Compound; Symmetry; Case; Method; Result; experiment
Cs2SiClBr5; I4mm; -; SCAN; calculated smallest direct gap 2.468 eV; -
PbO; Pnma; pressurized to 1 GPa; LDA (VWN); calculated smallest direct gap 1.786 eV; PbO (P4/nmm) at ambient pressure: smallest direct gap 2.84 eV (300 K, optical absorption)
SnSi3; Pmmn; with the lattice vectors of GeSi3; HSE06; calculated smallest direct gap 0.682 eV; -
K3F2Br; Immm; under uniaxial strain of +4.5% in the [100] direction, other dimensions fixed; HSE06; "calculated smallest direct gap 5.707 eV; energy relative to the unstrained cell 4.201 meV/atom; uniaxial stress, positive in tension 1.101 GPa"; -
Cu2InAlO4; C2/m; -; HSE06; calculated smallest direct gap 2.659 eV; -
SnPtS4; Imma; -; HSE06; calculated smallest direct gap 1.970 eV; -
InAsO4; I4_1/a; -; GW (G₀W₀@HSE06); calculated smallest direct gap 4.330 eV; -
CaCdO2; P4/mmm; -; evGW0@r2SCAN; calculated smallest direct gap 2.860 eV; Cd0.5Ca0.5O (alloy, Fm-3m): optical gap 2.83 eV
Sc4SSe3Te2; R3m; -; HISS; calculated smallest direct gap 2.318 eV; -
GaBNP; P3m1; pressurized to 6 GPa; HSE06; calculated smallest direct gap 1.584 eV; -
AlScIn2N4; P2/m; -; WC; calculated smallest direct gap 1.334 eV; -
Na2AuBi; Cmcm; -; BEEF-vdW; calculated smallest direct gap 0.484 eV; -